DFT results

Within DFT (PBEsol), Sn2CSi (P-6m2) is found to have a lowest optical-branch frequency at the BZ center (negative for an imaginary mode) of 38.99 1/cm.

gamma-CuTi-type AgTi (applied [100]–[001] shear of +3.6%) was studied in PBEsol+DMFT, where its max. long-lived d moment (PM state) equals 0.078 μ_B, its largest unscreened (instantaneous) d-shell local moment equals 1.672 μ_B and its ratio of the quasiparticle effective mass to the band mass equals 1.133.

SnK2BrI3 (Immm) was studied in DFT (r2SCAN), where its lowest optical-branch frequency at the BZ center (negative for an imaginary mode) equals -44.86 1/cm.

Within r2SCAN+SOC, GaInS2Se (Cm) (biaxially strained by +2.25% in the (001) plane) is found to have a calculated Eg of 0.8 eV.

Within DFT (LDA), A15 IrV3 (biaxially strained by +3.6% in the (111) plane) is found to have a calculated Eg of 0.0 eV. When unstrained IrV3 (A15, Pm-3n) is measured, the band gap is 0 eV (a metal, no gap).

Within LDA (VWN), RhCu2Al (P4/mmm) is found to have a density of electronic states g(E) within roughly 0.2 eV on either side of the Fermi level of 0.240 states/eV per atom and a Fermi velocity averaged over the Fermi surface of 6.456 10⁵ m/s.

Within SevenNet-0+D3(BJ) (machine-learned potential), HfHgCl6 (R-3) is found to have a ΔHf of -1.5 eV per atom.

Ag3Au2 (Immm) was studied in hybrid DFT (HSE06), where its V/N equals 18 A^3/atom.

Cu2InAlS2Se2 (C2) was studied in PET-OMat-S (machine-learned potential), where its ΔHf equals -0.6 eV per atom.

Within hybrid DFT (HSE06), ordered Mg0.375Hg0.125Zn0.5Se (P3m1) (remark: doubtful: it includes the strain energy of another functional's geometry) is found to have a ΔHf of -1.0 eV per atom.

Within DFT (PBEsol), ordered ZrNbSi0.25Ge0.75 (I4mm) is found to have a lowest optical-branch frequency at the BZ center (negative for an imaginary mode) of 84.16 1/cm.

Co4HfNbSi4 (Cmmm) (+1.6% uniaxial strain along [100]) was studied in HSE12s, where its calculated Eg equals 0.0 eV.

Within GLLB-SC, Li4Cs2Br5Cl (I-42m) (applied [100]–[001] shear of +3.6%) is found to have a calculated Eg of 8.3 eV.

Within HISS, InCo2Y2 (Immm) (remark: doubtful: the cell isn't fully relaxed) is found to have a calculated Eg of 0.0 eV.

Within DFT (PBEsol), post-perovskite MgGeO3 (+0.75% axial strain in the [010] direction) (remark: without LO-TO splitting) is found to have a highest-frequency Γ mode without LO–TO splitting of 725 1/cm. In experiments on unstrained MgGeO3 (R-3), the highest zone-centre phonon is 722 cm⁻¹ (powder, Raman and infrared spectroscopy).

BiLuO4 (C2/c) was studied in hybrid DFT (HSE06), where its volumetric mass density equals 9.758 g/cm^3, its mean nearest-neighbour distance equals 2.059 Å, its cell parameter a equals 7.190 Å, its b lattice parameter equals 11.02 Å, its lattice parameter c equals 5.187 Å and its angle between the a and c axes of the conventional cell equals 132.1 degrees.

V2Ta5 (R-3m) was studied in DFT (PBEsol), where its ρ(300 K) equals 26 micro-ohm cm.

Within WC, Y6PdPtAg4 (I4/mmm) (remark: doubtful: it includes the strain energy of another functional's geometry) is found to have an enthalpy of mixing ΔH_mix from the P4/mmm end members Y3PdAg2 and Y3PtAg2 of -2.522 meV atom⁻¹.

NiAs-type TiS (applied [11-20]–[1-100] shear of +4.5%) was studied in DFT (r2SCAN), where its density of electronic states g(E) within roughly 0.2 eV on either side of the Fermi level equals 0.551 states/eV per atom, its Fermi velocity averaged over the Fermi surface equals 2.792 10⁵ m/s, its E(ε) − E(0) equals 4.468 meV atom⁻¹ and its shearing stress (τ) equals 2.620 GPa.

Within DFT (r2SCAN), B2 NiMn (Pm-3m) (-0.8% uniaxial strain along [110]) is found to have a volumetric mass density of 7.584 g/cm^3, a mean nearest-neighbour distance of 2.524 Å, a shortest Ni–neighbor distance in the first coordination shell of 2.524 Å, a longest Ni–neighbour distance in the first coordination sphere of 2.533 Å and a mean transverse normal strain of 0.243 %.

Zr2N (R-3m) was studied in DFT (PBEsol) (remark: without LO-TO splitting), where its highest-frequency Γ mode without LO–TO splitting equals 544 1/cm.

ordered Zn1.5Cd0.5OS (C2) was studied in DFT (PBEsol), where its calculated Eg equals 0.9 eV.

Bi3Mg4K (R-3m) was studied in r2SCAN+D3(BJ), where its ΔHf equals -0.4 eV per atom.

Within PET-OMat-S (machine-learned potential), Mg2SiSe4 (I-42m) (remark: without LO-TO splitting) is found to have a highest-frequency Γ mode without LO–TO splitting of 417 1/cm.